Simulation summary

Nb2Se5 [Pbam], at 2 GPa by GGA-PBEsol => N(E) within ~0.4 eV of E$_F$ 0.270 states/eV per atom, relative enthalpy ΔH vs. the I4/mmm polymorph -328.0 meV per atom
PtSSe [No. 2] by GGA-PBE => N(E) within ~0.4 eV of E$_F$ 0.193 states/eV per atom
VMo2N3 [P-6m2], +1.6% biaxial strain in the (11-20) plane by LDA => N(E) within ~0.4 eV of E$_F$ 0.500 states/eV per atom
Fe$_2$PBr [No. 99], FM state by r²SCAN => N(E) within ~0.4 eV of E$_F$ 0.490 states/eV per atom, DOS spin polarization near E$_F$ -18.50 %, maximum atom-resolved spin moment 2.837 μ_B
LaCrSb$_3$ (lanthanum chromium triantimonide) [No. 57] by r²SCAN => N(E) within ~0.4 eV of E$_F$ 0.444 states/eV per atom, DOS spin polarization near E$_F$ 15.22 %, maximum atom-resolved spin moment 3.224 μ_B; vs measured: ordered moment = 1.61 μB (single crystal, for Cr, 2 K, SQUID magnetometry)
CaTiCo$_{10}$ [No. 191], (0001) plane strained biaxially by -3% by GGA-PBE (remark: doubtful) => N(E) within ~0.4 eV of E$_F$ 1.347 states/eV per atom, DOS spin polarization near E$_F$ -64.15 %, maximum atom-resolved spin moment 1.545 μ_B, strain energy per atom 21.87 meV per atom, mean in-plane stress (negative in compression) -9.528 GPa
TiVO$_4$ [No. 109] by revPBE => N(E) within ~0.4 eV of E$_F$ 0.325 states/eV per atom, DOS spin polarization near E$_F$ 88.89 %, maximum atom-resolved spin moment 0.751 μ_B
VNbSe$_4$ [No. 51] by GGA-PBE => N(E) within ~0.4 eV of E$_F$ 0.522 states/eV per atom, DOS spin polarization near E$_F$ 60.52 %, polycrystalline shear modulus in the Voigt-Reuss-Hill approximation 8.51 GPa, E$_{Hill}$ 23.61 GPa, maximum atom-resolved spin moment 1.317 μ_B
CsCl-type BePd by GGA-PBE (remark: doubtful) => N(E) within ~0.4 eV of E$_F$ 0.340 states/eV per atom
TaWSe$_4$ [No. 59], uniaxially strained by +2% along [001] by GGA-PBEsol (remark: doubtful) => N(E) within ~0.4 eV of E$_F$ 0.453 states/eV per atom
Fe$_5$ZnO$_8$ [No. 216] by GGA-PBE (remark: doubtful) => N(E) within ~0.4 eV of E$_F$ 0.510 states/eV per atom, DOS spin polarization near E$_F$ -41.32 %
WTi$_2$VO$_8$ [No. 47], uniaxially strained by -1.5% along [100] by WC => N(E) within ~0.4 eV of E$_F$ 0.482 states/eV per atom, DOS spin polarization near E$_F$ 47.21 %, maximum atom-resolved spin moment 1.124 μ_B